1. Ca₂SiN₂ (P4₂/mbc): r2SCAN volume per atom 15 Å3/atom
2. Ba₂Ag₂HfSe₅ (C2/m): HSE06 volume per atom 27 Å3/atom
3. Cu₁₂VAs₃S₁₆ (R3c): r2SCAN volume per atom 18 Å3/atom
4. CaAgVO₄ (Pnma): r2SCAN+U volume per atom 14 Å3/atom; vs measured: volume = 13.83 Å³/atom (diffraction)
5. Co₂BeSi (Fm3̄m): r2SCAN volume per atom 9 Å3/atom
6. Pb6SiO8 (F-43m): r2SCAN+rVV10 volume per atom 20 Å3/atom
7. Cu₂MoO₄ (Fddd): r2SCAN+U volume per atom 16 Å3/atom
8. ZnBeO₂ (Pna2₁): r2SCAN+rVV10 volume per atom 9 Å3/atom
9. InAl7N8 (Cm): r2SCAN volume per atom 11 Å3/atom
10. Au₂TlSb₂ (C2/m): r2SCAN+rVV10 volume per atom 25 Å3/atom
11. Mg₂Rh₃Si (Cmmm): r2SCAN volume per atom 14 Å3/atom
12. V₃₆C₂₃S (Pmm2), no spin: r2SCAN volume per atom 10 Å3/atom